Simulation summary

[HSE06] ordered Cd0.8Zn0.2S (space group Imm2, No. 44), (100) surface, slab thickness = 8.1 Å: average nearest-neighbor distance = 2.418 Å, geometric slab thickness excluding atomic radii = 6.616 Å, closest atom–atom distance = 2.272 Å
[HISS] BaSr2Fe2O6 (space group I4/mmm, No. 139), (101) surface, slab thickness = 7.6 Å (remark: not the ground state; doubtful: this k-mesh is coarse for a metal): conduction band minimum below the vacuum level = 2.43 eV
[SevenNet-0 (machine-learned potential)] MgZr4N5 (space group I4/m, No. 87), H on the N site (next to 2 Mg and 4 Zr), substitution level 1/15: substitutional energy = 2.58 eV
[r2SCAN+D3(BJ)] Ca2Cu4GeAs3 (space group P-4m2, No. 115), neutral As vacancy (5-fold site), pure-element reservoirs, 30-atom supercell: E_form = 3.19 eV
[PBEsol] WO3 (space group P4/nmm), Rh substituting for W, 1 in 8 (remark: doubtful: the cell isn't fully relaxed): total magnetization of the cell = 3 Bohr magnetons, largest local magnetic moment (spin contribution) = 0.779 Bohr magnetons
[vdW-DF2] NiSn (space group P63/mmc), (11-20) surface, 13.7 Å film: WF = 4.45 eV
[r2SCAN+rVV10] Mo2NiAl9 (space group P1, No. 1), neutral Al on the Mo site (next to 9 Al and 3 Ni), pure-element reservoirs, 36-atom supercell: E_form = -0.18 eV
[HSE06] ordered BiSbS1.5Se1.5, P on the Sb site (6-fold site) in a sheet, substitution level 1/12 (remark: doubtful): valence band maximum below the vacuum level = 5.87 eV
[rev-vdW-DF2] TaPt (space group Pmma, No. 51), (001) surface, slab thickness = 14.9 Å (remark: doubtful: it includes the strain energy of another functional's geometry): surface energy = 2.73 J/m^2
[PBEsol] Fe5Ir (space group Cmmm, No. 65), (100) surface, slab thickness = 4.0 Å: average nearest-neighbor distance = 2.416 Å, geometric slab thickness excluding atomic radii = 2.040 Å, closest atom–atom distance = 2.397 Å
[LDA] LaNiGe3 (space group I4mm, No. 107): average DOS within approximately ±0.2 eV of the Fermi level = 0.251 states/eV per atom
[r2SCAN+rVV10] Sc6IrCo5 (space group Cmmm, No. 65), (010) surface, slab thickness = 6.6 Å: computed E_gap = 0.00 eV
[r2SCAN+SOC] Ge10Si5C (space group P1, No. 1), neutral Ge vacancy (site 10 of 10), 32 atoms/cell (remark: doubtful: the average over energy may be far from the value at the Fermi level itself, and can even change the other way): average DOS within approximately ±0.4 eV of the Fermi level = 0.088 states/eV per atom
[optPBE-vdW] CeSbTe, (001)-oriented slab, thickness ≈ 9 Å: WF = 4.87 eV
[r2SCAN] Sc4FeCo3 (space group I4/mmm), (100) surface, 6.5 Å film: average DOS within approximately ±0.2 eV of the Fermi level = 0.794 states/eV per atom, largest local magnetic moment (spin contribution) = 2.674 Bohr magnetons
[r2SCAN] ordered In0.375Ga0.125Al0.5N (space group P3m1, No. 156), neutral N vacancy (site 4 of 8), pure-element reservoirs, 48-atom supercell: E_form = 1.03 eV
[HSE06] GeCu2O4 (space group C2/c, No. 15): computed maximum bandgap in the neighbourhood of the Fermi energy = 3.189 eV, computed HOMO-LUMO gap = 3.189 eV, largest local magnetic moment (spin contribution) = 0.762 Bohr magnetons [measured: GeCu2O4 (I41/amd): ordered moment 0.89 μB (for Cu, 2 K, neutron powder diffraction)]
[r2SCAN] Ti6CrIr5 (space group Cmmm, No. 65): atomic volume = 14.6 A^3/atom
[PBEsol] V3N2 (space group R-3c, No. 167): average DOS within approximately ±0.2 eV of the Fermi level = 0.723 states/eV per atom, Hill shear modulus = 143.7 GPa, isotropic Young's modulus in the Voigt–Reuss–Hill (VRH) scheme = 372.5 GPa, C11 = 499.7 GPa, C12 = 172.2 GPa, C13 = 231.9 GPa
[r2SCAN+rVV10] Hf3Zr3GaBi2 (space group P-62m, No. 189), neutral Bi vacancy, 27 atoms/cell: average DOS within approximately ±0.4 eV of the Fermi level = 0.590 states/eV per atom
[AM05] MnCo2Sn (space group Fm-3m, No. 225), Na on the Sn site, substitution level 1/8: average DOS within approximately ±0.4 eV of the Fermi level = 0.700 states/eV per atom, spin polarisation near the Fermi level = 27.83 %, total magnetization of the cell = 37.69 Bohr magnetons, largest local magnetic moment (spin contribution) = 3.094 Bohr magnetons
[HSEsol] Ca2PtGe3 (space group P6/mmm, No. 191), La on the Ca site (next to 8 Ge and 4 Pt), substitution level 1/8: average DOS within approximately ±0.4 eV of the Fermi level = 0.227 states/eV per atom
[HISS] ScSe2, Ti on the Sc site in a sheet, substitution level 1/12: conduction band minimum below the vacuum level = 4.80 eV
[r2SCAN] PuSi (space group Pnma, No. 62), (001) surface, slab thickness = 8.4 Å (remark: doubtful: it includes the strain energy of another functional's geometry): surface energy = 1.39 J/m^2